First-principles data

optB88-vdW run on HfSiC2 (P3m1), -1.5% equibiaxial strain in (11-20), other strain components zero finished: calculated band gap = 0.88 eV
DFT-HSE06 run on hexagonal diamond Si, (0001) in-plane biaxial strain of +1.2% finished: calculated band gap = 0.96 eV; vs lab value: unstrained Si (4-layer polytype, P63/mmc): band gap 1.2 eV (optical transmission)
DFT-PBE run on GaPtMn (P63/mmc), -2.4% equibiaxial strain in (0001), other strain components zero finished: calculated band gap = 0.00 eV
DFT-r2SCAN run on Pt3Cs2S2Se2 (Fmm2) finished: calculated band gap = 1.64 eV
HSEsol run on Zn3S2Te (P3m1), +2% equibiaxial strain in (0001), other strain components zero finished: calculated band gap = 1.27 eV
PBEsol0 run on HgZn2SeTe2 (P3m1), -1.2% biaxial strain in the (0001) plane finished: calculated band gap = 0.50 eV
r2SCAN+D3(BJ)+SOC run on CsOs2O6 (Fd-3m), at 9 GPa finished: calculated band gap = 0.00 eV; vs lab value: CsOs2O6 (β-pyrochlore, Fd-3m) at ambient pressure: band gap 0 eV (a metal, no gap)
DFT-PBE run on TiSrO3 (P4mm) finished: calculated band gap = 1.84 eV; vs lab value: TiSrO3 (perovskite, Pm-3m): band gap 3.25 eV (indirect)
HSE06@PBE run on Ga2AlP3 (P3m1) finished: calculated band gap = 2.25 eV
HSE06@PBE run on YLuSi2O7 (C2/m), -1.5% biaxial strain in the (100) plane, other dimensions held finished: calculated band gap = 6.82 eV
DFT (LDA) run on InLiO2 (R-3m) finished: calculated band gap = 2.48 eV; vs lab value: InLiO2 (tetragonal, I41/amd): band gap 4.0 eV (powder, UV-vis diffuse reflectance)
DFT (LDA) run on 1T-TiSe2, +2% equibiaxial strain in (0001), other strain components zero finished: calculated band gap = 0.00 eV; vs lab value: unstrained TiSe2 (1T, normal state (1x1x1), P-3m1): band gap 0.07 eV (300 K, earlier equilibrium experiments)